DFT results

MS0 run on Zr₂IrNiGe₄ (space group Pm), [001] axis strained uniaxially by +3% finished: computed band gap = 0.0 eV
r2SCAN meta-GGA run on Ta₂Nb₇ (space group C2/m), at 6 GPa finished: density = 10.69 g/cm³, mean distance to the nearest neighbour = 2.802 Å, shortest distance from Nb to its first shell of neighbours = 2.789 Å, longest distance from Nb to its first shell of neighbours = 3.322 Å, change in volume = -3.086 %
r2SCAN meta-GGA run on Fe3Ni4 (space group R3) finished: volume = 11 Å³ per atom
r2SCAN meta-GGA run on Hf₁₁Ru (space group Immm) finished: volume = 21 Å³ per atom
GGA-PBEsol run on chalcopyrite magnesium silicon nitride (space group I4̄2d), biaxial ε∥ = -2.4%, (001) plane finished: lowest optical phonon at the zone centre (negative if imaginary) = 307.5 cm⁻¹, mean electronic relative permittivity = 4.457, long-wavelength refractive index (mean over directions) = 2.111, birefringence (extraordinary less ordinary index) = 0.067
BLYP run on CsLiLaRuO₆ (space group F4̄3m) finished: density of states within about 0.2 eV of the Fermi level = 0.527 states/eV per atom
DFT-LDA run on C₁₂H₈AuN₅O₃ (space group C2) finished: computed smallest direct gap = 1.114 eV
r2SCAN meta-GGA run on Zr₃AlN (space group Cmcm), [010] axis strained uniaxially by +3% finished: lattice constant a = 3.348 Å, lattice constant b = 11.89 Å, lattice constant c = 8.915 Å, density = 5.887 g/cm³, mean distance to the nearest neighbour = 2.401 Å, shortest distance from N to its first shell of neighbours = 2.272 Å [lab value: Zr3AlN (Cmcm): a = 3.369, b = 11.498, c = 8.982 Å (single crystal, single-crystal X-ray diffraction, on the paper's own axes)]
r2SCAN meta-GGA run on Ni₃Pt₄Cu (space group P4/mmm) finished: net moment = 0.5 μB per atom
r2SCAN meta-GGA run on Y₄Ge₃ (space group I4̄3d), at 1.5 GPa finished: reflectance at 589 nm = 47.17 %, refractive index at 589 nm = 3.122, extinction coefficient at 589 nm = 2.578, refractive index at 193 nm = 1.744, extinction coefficient at 193 nm = 2.229
HSE06 hybrid DFT run on Sn₂SeSO₁₀ (space group C2), at 6 GPa finished: computed smallest direct gap = 4.603 eV
r2SCAN+D3(BJ) run on C10H6Br2AgI4N2 (space group P-1), at 3 GPa finished: lattice constant a = 6.453 Å, lattice constant b = 8.394 Å, lattice constant c = 8.010 Å, density = 3.977 g/cm³, mean distance to the nearest neighbour = 1.471 Å, shortest distance from Br to its first shell of neighbours = 2.642 Å
PET-MAD-S 1.6 (machine-learned potential) run on Rb2Cu2STe (space group Amm2) finished: bulk modulus = 16 GPa
GGA-PBEsol run on Si2CGe (space group Cmm2), +3% uniaxial strain along [001], other dimensions held finished: density of states within about 0.4 eV of the Fermi level = 0.082 states/eV per atom, energy relative to the unstrained cell = 7.497 meV/atom, uniaxial stress, positive in tension = 5.655 GPa
SevenNet-0 (machine-learned potential) run on Zr₃Rh₂Cu (space group P4/mmm) finished: lowest optical phonon at the zone centre (negative if imaginary) = 39.75 cm⁻¹
PET-OMat-S (machine-learned potential) run on BaIrRhP₂ (space group I4̄m2) finished: volume = 20 Å³ per atom
PET-OMat-S (machine-learned potential) run on YCuAlGa (space group Cmc2₁) finished: energy of formation = -0.5 eV per atom
MACE-MPA-0 (machine-learned potential) run on TlPtF₃ (space group Pm3̄m) finished: lowest optical phonon at the zone centre (negative if imaginary) = 38.55 cm⁻¹
DFT-LDA run on ZrAu₃ (space group Pmmn), biaxial ε∥ = +1.5%, (010) plane finished: density of states within about 0.2 eV of the Fermi level = 0.528 states/eV per atom
PET-OMat-S (machine-learned potential) run on Mn3Cu2Mg3 (space group Immm) finished: lowest optical phonon at the zone centre (negative if imaginary) = 98.91 cm⁻¹
r2SCAN meta-GGA run on MgZn₇S₇Se (space group P3m1) finished: median energy of the optical transitions = 6.790 eV
r2SCAN+rVV10 run on calcium nickel nitride (CaNiN) (space group P4₂/mmc) finished: volume = 14 Å³ per atom [lab value: volume = 14.98 Å³/atom (diffraction)]
r2SCAN meta-GGA run on SnMo₂S₄Te₂ (space group Cm) finished: density of states within about 0.2 eV of the Fermi level = 0.131 states/eV per atom
rev-vdW-DF2 run on Nb2C (space group P-3m1) finished: lowest optical phonon at the zone centre (negative if imaginary) = 153.1 cm⁻¹
r2SCAN meta-GGA run on NaLiBa₂Nb₄O₁₂ (space group I4/mmm) finished: volume = 13 Å³ per atom
r2SCAN+rVV10 run on TiSnTaSe₆ (space group P3m1) finished: elastic constant C33 = 38.34 GPa, elastic constant C44 = 11.21 GPa, Poisson's ratio (Hill average) = 0.236
rVV10 run on Ti₂MnSe₃S₃ (space group Cm) finished: lattice constant a = 13.26 Å, lattice constant b = 3.480 Å, lattice constant c = 8.437 Å, density = 4.330 g/cm³, mean distance to the nearest neighbour = 2.437 Å, β of the conventional cell = 107.6 °
GGA-PBEsol run on BaSnS₃ (space group Pm3̄m), at 12 GPa finished: Poisson's ratio (Hill average) = 0.312, longitudinal speed of sound in a polycrystal = 5.800 km/s, transverse speed of sound in a polycrystal = 3.029 km/s, elastic Debye temperature = 360.3 K
DD-RSH-CAM run on GaAl₃P₄ (space group Pmm2), biaxial ε∥ = +0.75%, (100) plane finished: computed smallest direct gap = 2.319 eV
r2SCAN+SOC run on BaHfP₂ (space group R3̄m) finished: energy of formation = -1.3 eV per atom
PET-OMat-S (machine-learned potential) run on Zr₈Ir₅RhMn₂ (space group Cm) finished: lowest optical phonon at the zone centre (negative if imaginary) = 38.26 cm⁻¹
DFT-LDA run on Pt₃Ni₂ (space group P1̄), spin polarisation off finished: density of states within about 0.2 eV of the Fermi level = 2.171 states/eV per atom